Simulation summary

Sr2NbO3N (Cmc21); HSE06; V/N 14.8 A^3/atom
W4CeO13 (I4/mmm, #139); r2SCAN; V/N 14.0 A^3/atom
PdNiK2F6 (C2/m, #12); r2SCAN+U; V/N 14.3 A^3/atom
MgPb2TeO6 (R3, #146); r2SCAN; V/N 12.8 A^3/atom [lab value: MgPb2TeO6 (Fm-3m): volume = 12.72 Å³/atom (diffraction)]
MoCs3O3 (C2/m, #12); r2SCAN; V/N 24.1 A^3/atom
TiF4 (I4/mmm); r2SCAN; V/N 12.2 A^3/atom
FeBaAs2 (Imm2, #44); r2SCAN; V/N 24.5 A^3/atom
La4Pb5 (C2/m); r2SCAN; V/N 33.2 A^3/atom